{"formula": "NbPd2Zn3", "sg": "P4mm", "xc": "rVV10", "remark": "doubtful: it includes the strain energy of another functional's geometry", "E_f [eV atom⁻¹]": -0.27}
{"formula": "CsAlSeS", "sg": "Ama2", "xc": "r2SCAN", "electron band mass [m0]": 0.37}
{"formula": "ScAgIn2", "sg": "Fm-3m", "xc": "HSE06", "bulk modulus B [GPa]": 66}
{"formula": "Sc3Tl2InTe6", "sg": "C2/m", "xc": "MS0", "atomic volume [Å³/atom]": 31.4}
{"formula": "SrCd2O3", "sg": "Cmmm", "xc": "PBEsol", "remark": "doubtful: two programs disagree under PBEsol; without LO-TO splitting", "highest phonon wavenumber at q = 0 (without LO–TO splitting) [cm-1]": 560}
{"formula": "wurtzite ZnTe", "sg": "P63mc", "xc": "AM05", "atomic volume [Å³/atom]": 28.2, "experiment": "volume 27.59 Å³/atom (diffraction)"}
{"formula": "antimonselite (Sb2Se3)", "case": "(010)-plane biaxial strain: -1%", "xc": "r2SCAN+D3(BJ)", "remark": "doubtful", "strain energy per atom [meV/atom]": 0.788}
{"formula": "SnO2", "sg": "P-3m1", "xc": "rVV10", "calculated min. direct gap [eV]": 1.328, "experiment": "SnO2 (P42/mnm): band gap 3.5 eV (n-type electrode)"}
{"formula": "Ta2Se", "sg": "P4/nmm", "case": "(001)-plane biaxial strain: +2%", "xc": "r2SCAN+D3(BJ)", "atomic volume [Å³/atom]": 19.2, "experiment": "unstrained Ta2Se (P4/nmm): volume 18.67 Å³/atom (diffraction)"}
{"formula": "ZrNbAl4", "sg": "F-43m", "xc": "PBEsol", "ν_VRH": 0.206, "longitudinal wave velocity of the polycrystalline aggregate [km s⁻¹]": 7.311, "polycrystalline shear wave velocity [km s⁻¹]": 4.448, "Debye temperature derived from elastic moduli [K]": 575.5}
{"formula": "RbScTe2", "sg": "R-3m", "xc": "PBEsol", "remark": "without LO-TO splitting", "highest phonon wavenumber at q = 0 (without LO–TO splitting) [cm-1]": 236}
{"formula": "C15 NbCr2", "sg": "Fd-3m", "case": "(001)-plane biaxial strain: +1%", "xc": "MACE-MPA-0 (machine-learned potential)", "strain energy per atom [meV/atom]": 2.166, "average in-plane stress (σxx + σyy)/2 (tensile > 0) [GPa]": 2.458}